{"compound": "BaCaMn2O5", "space_group": "P4/mmm", "method": "r2SCAN", "remark": "not the ground state", "a [Å]": 3.873, "lattice parameter c [Å]": 7.527}
{"compound": "Al4Zr2C5", "space_group": "R-3m", "system": "bismuth incorporated on the zirconium sublattice, 1 in 6", "method": "r2SCAN", "a [Å]": 3.369, "lattice parameter c [Å]": 41.27, "average of the 6 shortest interatomic distances from the doping site [Å]": 2.504, "lattice volume change on a per-atom basis [%]": 2.199}
{"compound": "FePO4", "space_group": "C2221", "system": "Co substituting for Fe, 1 in 4", "method": "HSE06", "remark": "not the ground state", "a [Å]": 7.405, "b [Å]": 7.435, "lattice parameter c [Å]": 7.183, "average of the 4 shortest interatomic distances from the doping site [Å]": 1.835, "lattice volume change on a per-atom basis [%]": -2.572}
{"compound": "Sr2Ca2Mg", "space_group": "I4/mmm", "method": "r2SCAN", "a [Å]": 4.223, "lattice parameter c [Å]": 24.31, "calculated density [g cm⁻³]": 2.142, "mean nearest-neighbour distance [Å]": 3.723, "smallest interatomic separation [Å]": 3.622}
{"compound": "La2Cu4As3", "space_group": "I-4m2", "method": "r2SCAN", "a [Å]": 4.148, "lattice parameter c [Å]": 20.36, "calculated density [g cm⁻³]": 7.178, "mean nearest-neighbour distance [Å]": 2.581, "As–neighbour distance averaged over the 4 closest atoms [Å]": 2.487}
{"compound": "Hf5TiC6", "space_group": "P-3m1", "system": "scandium incorporated on the hafnium sublattice (site 3 of 3), 1 in 20", "method": "r2SCAN", "a [Å]": 3.252, "lattice parameter c [Å]": 15.87, "average of the 6 shortest interatomic distances from the doping site [Å]": 2.330, "lattice volume change on a per-atom basis [%]": -0.004}
{"compound": "SrAuSi", "space_group": "P-6m2", "system": "Cd substituting for Au, 1 in 8", "method": "r2SCAN", "a [Å]": 4.296, "lattice parameter c [Å]": 4.665, "average of the 3 shortest interatomic distances from the doping site [Å]": 2.568, "lattice volume change on a per-atom basis [%]": 1.111}
{"compound": "ScTi2Al4", "space_group": "I4/mmm", "method": "r2SCAN", "a [Å]": 6.734, "lattice parameter c [Å]": 5.382}
{"compound": "RhGaSb", "space_group": "F-43m", "method": "r2SCAN", "a [Å]": 6.125}
{"compound": "Cs2ReFBr5", "space_group": "I4mm", "method": "r2SCAN", "remark": "not the ground state", "a [Å]": 7.590, "lattice parameter c [Å]": 10.77}
{"compound": "SrPt2GaAl", "space_group": "I-4m2", "method": "r2SCAN", "a [Å]": 4.228, "lattice parameter c [Å]": 11.15}
{"compound": "ScPd", "space_group": "Pm-3m", "system": "Cd substituting for Pd, 1 in 16", "method": "r2SCAN", "a [Å]": 3.308, "average of the 8 shortest interatomic distances from the doping site [Å]": 2.942, "lattice volume change on a per-atom basis [%]": 1.191}
{"compound": "KAgCl3", "space_group": "C2/c", "method": "r2SCAN", "a [Å]": 15.69, "b [Å]": 4.271, "lattice parameter c [Å]": 9.854, "calculated density [g cm⁻³]": 3.027, "mean nearest-neighbour distance [Å]": 2.528, "conventional-cell β [°]": 122.7}
{"compound": "Y3BiO3", "space_group": "P-1", "system": "sulfur incorporated on the oxygen sublattice (site 3 of 3), 1 in 12", "method": "r2SCAN", "a [Å]": 3.950, "b [Å]": 6.849, "lattice parameter c [Å]": 10.71, "average of the 4 shortest interatomic distances from the doping site [Å]": 2.690, "lattice volume change on a per-atom basis [%]": 3.197}
{"compound": "PtTe", "space_group": "R-3m", "method": "r2SCAN+D3(BJ)", "a [Å]": 3.959, "lattice parameter c [Å]": 20.16, "calculated density [g cm⁻³]": 11.75, "mean nearest-neighbour distance [Å]": 2.597, "Te–neighbour distance averaged over the 3 closest atoms [Å]": 2.597, "observed": "a = 3.961, c = 19.815 Å (ZrCl-type rhombohedral, 200 K, hexagonal setting, single crystal x-ray diffraction)"}
{"compound": "MgY3Pd2CuAl2", "space_group": "Amm2", "method": "r2SCAN", "a [Å]": 3.981, "b [Å]": 12.46, "lattice parameter c [Å]": 7.318, "calculated density [g cm⁻³]": 5.686, "mean nearest-neighbour distance [Å]": 2.737, "smallest interatomic separation [Å]": 2.576}
{"compound": "Mn2Co4AlGe", "space_group": "R-3m", "system": "molybdenum incorporated on the manganese sublattice, 1 in 8", "method": "PBEsol", "a [Å]": 4.009, "lattice parameter c [Å]": 19.64, "average of the 8 shortest interatomic distances from the doping site [Å]": 2.452, "lattice volume change on a per-atom basis [%]": 1.626}
{"compound": "calcium orthostannate", "space_group": "Pbam", "system": "indium incorporated on the calcium sublattice, 1 in 8", "method": "r2SCAN", "a [Å]": 5.746, "b [Å]": 9.757, "lattice parameter c [Å]": 3.268, "average of the 7 shortest interatomic distances from the doping site [Å]": 2.421, "lattice volume change on a per-atom basis [%]": 0.503}
{"compound": "Mn4CrSe8", "space_group": "R-3m", "system": "cobalt incorporated on the manganese sublattice (site 1 of 2), 1 in 8", "method": "r2SCAN", "a [Å]": 7.240, "lattice parameter c [Å]": 18.08, "average of the 6 shortest interatomic distances from the doping site [Å]": 2.568, "lattice volume change on a per-atom basis [%]": -1.974}
{"compound": "In4GaAl3P8", "space_group": "Pm", "system": "zinc incorporated on the aluminum sublattice (site 3 of 3), 1 in 6", "method": "r2SCAN", "a [Å]": 6.924, "b [Å]": 4.016, "lattice parameter c [Å]": 13.41, "average of the 4 shortest interatomic distances from the doping site [Å]": 2.406, "lattice volume change on a per-atom basis [%]": -0.399}
{"compound": "Ba2RuSnO6", "space_group": "Fm-3m", "method": "PBEsol", "a [Å]": 8.115}
{"compound": "V5S4", "space_group": "I4/m", "method": "r2SCAN", "a [Å]": 8.930, "lattice parameter c [Å]": 3.167, "calculated density [g cm⁻³]": 5.036, "mean nearest-neighbour distance [Å]": 2.339, "smallest interatomic separation [Å]": 2.320, "observed": "a = 8.988, c = 3.224 Å (diffraction)"}
{"compound": "Ca2YAgSe4", "space_group": "P2/m", "system": "phosphorus incorporated on the selenium sublattice (next to 2 Ag, 3 Ca and 1 Y), 1 in 16", "method": "r2SCAN", "a [Å]": 7.161, "b [Å]": 4.151, "lattice parameter c [Å]": 7.157, "average of the 6 shortest interatomic distances from the doping site [Å]": 2.765, "lattice volume change on a per-atom basis [%]": -0.428}
{"compound": "ZnTe", "space_group": "P6422", "system": "Bi substituting for Zn, 1 in 12", "method": "r2SCAN", "a [Å]": 4.307, "lattice parameter c [Å]": 10.01, "average of the 4 shortest interatomic distances from the doping site [Å]": 3.064, "lattice volume change on a per-atom basis [%]": 3.756}